Computed values

Within DFT-r2SCAN, ReFeB2 in Amm2 is found to have a lattice parameter along the a axis of 3.026 Å, a b lattice parameter of 3.010 Å, a c lattice constant of 8.001 Å, a ρ of 12.02 g/cm^3 and an average nearest-neighbor distance of 2.023 Å.

Within DFT-PBEsol, Ag2InAlTe2Se2 in P1, triclinic is found to have an effective mass of electrons of 0.06 m_e.

Within DFT-PBEsol, Hf2ZrCN2 in P3m1, trigonal is found to have a ΔEf of -1.62 eV/atom.

LT-TiPtGe (uniaxially strained by +2% along [111], zero transverse strain) was studied in DFT-HSE06, where its calculated Eg equals 1.55 eV.

Sr2BiBr2 in I4/mmm, tetragonal was studied in DFT-HSE06, where its calculated Eg equals 0.00 eV.

HfZrSe2Te2 in Cm, monoclinic (ε_biax = -3% in the (100) plane) was studied in r2SCAN+D3(BJ), where its lattice parameter along the a axis equals 14.71 Å, its b lattice parameter equals 3.759 Å, its c lattice constant equals 6.508 Å, its ρ equals 7.032 g/cm^3, its average nearest-neighbor distance equals 2.719 Å and its distance from zirconium to the closest atom in its first coordination shell equals 2.664 Å.

CH2ClF in P2_1, monoclinic (at a pressure of 4 GPa) was studied in HSE06+BSE, where its ground-state direct-exciton binding energy equals 2.699 eV, its EX (lowest bright state) equals 6.131 eV and its 589 nm refractive index with excitonic contributions included equals 1.714.

Within DFT-PBEsol, CoAuSn2 in P-3m1 is found to have an average volume per atom of 19.0 A^3/atom.

TiPd2 in I4/mmm, tetragonal (uniaxially strained by -3% along [001], zero transverse strain) was studied in SOGGA11, where its lowest optical-branch frequency at the BZ center (negative for an imaginary mode) equals 134.9 cm^-1.

TiAg2Sb in P4/mmm, tetragonal was studied in DFT (LDA), where its ΔEf equals -0.14 eV/atom.

Au8SnSi in P-42m, tetragonal was studied in DFT-HSE06, where its ΔEf equals 0.04 eV/atom.

orthorhombic BaSi2 (-3% strain applied along the [010] axis) was studied in DFT-PBEsol (remark: without LO-TO splitting), where its top zone-centre optical mode equals 488 cm^-1. When BaSi2 (orthorhombic, Pnma) is measured, the highest zone-centre phonon is 486 cm⁻¹ (film, Raman microscopy).

Within DFT-HSE06, HfV3 in Fm-3m, cubic is found to have a lowest optical-branch frequency at the BZ center (negative for an imaginary mode) of 36.55 cm^-1.

Cd5S3Te2 in Imm2, orthorhombic was studied in PET-OMat-S (machine-learned potential), where its G_VRH equals 16.52 GPa, its VRH-averaged elastic modulus E equals 44.04 GPa, its Poisson's ratio (Voigt–Reuss–Hill average) equals 0.333, its longitudinal sound velocity vl (polycrystalline) equals 3.602 km s⁻¹, its polycrystalline shear wave velocity equals 1.802 km s⁻¹ and its θD from elastic constants equals 194.1 K.

Within MACE-MPA-0 (machine-learned potential), K3Ta2PO9 in P-3m1, trigonal (remark: without LO-TO splitting) is found to have a top zone-centre optical mode of 890 cm^-1.

Within DFT-r2SCAN, Zr2PtAl3 in P3m1, trigonal (same cell size and shape as Ti2PtAl3) (remark: without LO-TO splitting) is found to have a top zone-centre optical mode of 440 cm^-1.

Si in C2/m, monoclinic (+2% strain applied along the [100] axis) was studied in DFT-r2SCAN, where its lowest optical-branch frequency at the BZ center (negative for an imaginary mode) equals 101.5 cm^-1, its orientation-averaged phonon thermal conductivity at 300 K equals 63.28 W/(m K) and its average lattice thermal conductivity of the isotopically pure crystal at 300 K equals 65.96 W/(m K). Experimentally, unstrained Si (diamond, Fd-3m) has a thermal conductivity of 148 W/(m K).

Within DFT-HSE06, Li2Ga2SeSTe2 in P1, triclinic is found to have an average volume per atom of 25.6 A^3/atom.

Be2Cd2SeTe3 in Fmm2, orthorhombic was studied in DFT-PBEsol, where its directionally averaged long-wavelength refractive index equals 2.847.

Within r2SCAN+SOC, LaIr2In2 in I4/mmm, tetragonal is found to have an average volume per atom of 22.2 A^3/atom.

Within HSE06+D3(BJ), Zr3S2Se4 in P-3m1, trigonal (ε_biax = +1% in the (0001) plane) is found to have an average volume per atom of 23.3 A^3/atom.

Within DFT-PBEsol, Ag2MnPbTe4 in I-42m, tetragonal is found to have an electronic DOS in a window of about ±0.2 eV centered on the Fermi energy of 0.438 states/eV per atom, a spin polarization P close to the Fermi level of 40.66 %, a G_VRH of 6.33 GPa, a VRH-averaged elastic modulus E of 18.10 GPa, an elastic tensor component C11 of 49.90 GPa and an elastic tensor component C12 of 42.02 GPa.

Within rSCAN, P4SeS in P-1, triclinic is found to have a calculated Eg of 0.59 eV.

Within DFT-r2SCAN, PbPtO4 in I4_1md, tetragonal is found to have an average volume per atom of 12.4 A^3/atom.